Simulation summary

monoclinic RuTa5 (C2/m, #12) | DFT-r2SCAN | lowest optical phonon frequency at Γ (imaginary shown as negative): 119.8 cm⁻¹
trigonal MoTi5 (P-3m1, #164) | r2SCAN+SOC | volume per atom: 17 Å^3/atom
tetragonal PoAlGaSe4 (I-4, #82) | BLYP | calculated VBM–CBM gap: 1.4 eV
orthorhombic Sc2S2Se (Immm, #71) | DFT-HSE06 | lattice parameter a: 3.757 angstrom | lattice constant b: 5.103 angstrom | c: 11.89 angstrom | theoretical density: 3.393 g/cm³ | mean nearest-neighbour distance: 2.584 angstrom
tetragonal SnInPd (P4_2/mmc, #131) | HISS | DOS near EF (about ±0.2 eV): 0.278 states/eV per atom
rhombohedral Ga2B2P3Sb (R3m, #160) | DFT-HSE06 (remark: doubtful: it includes the strain energy of another functional's geometry) | heat of formation: -0.2 eV per atom
tetragonal ZrHf3CN3 (I4mm, #107) | PET-OMat-S (machine-learned potential) | G_Hill: 154.0 GPa | Young's modulus E in the Hill approximation: 382.0 GPa | elastic stiffness coefficient c11: 517.2 GPa | elastic stiffness coefficient c12: 113.3 GPa | elastic stiffness coefficient c13: 113.2 GPa | elastic stiffness coefficient c33: 493.3 GPa
Heusler GaFe2Cr (Fm-3m, #225) | DFT-r2SCAN (remark: doubtful) | volume per atom: 12 Å^3/atom; vs measured: volume = 12.35 Å³/atom (diffraction)
NbGa (Cmcm), -0.5% biaxial strain in the (010) plane | TM | average Fermi velocity: 4.593 10⁵ m/s | strain energy: 1.162 meV atom⁻¹ | average in-plane normal stress (+ tensile, − compressive): -1.886 GPa
tetragonal BeK2GeTe4 (I-4, #82), (001) biaxial strain, ε = +3% | DFT-r2SCAN | ε(0): 13
orthorhombic Al4PAsSb2 (Amm2, #38) | DFT-r2SCAN | volume per atom: 25 Å^3/atom
B2PAs (I-42d), -1.5% uniaxial strain along [110] | r2SCAN+D3(BJ) | lowest optical phonon frequency at Γ (imaginary shown as negative): 224.7 cm⁻¹ | direction-averaged optical dielectric constant: 9.090 | long-wavelength index of refraction (isotropic average): 3.015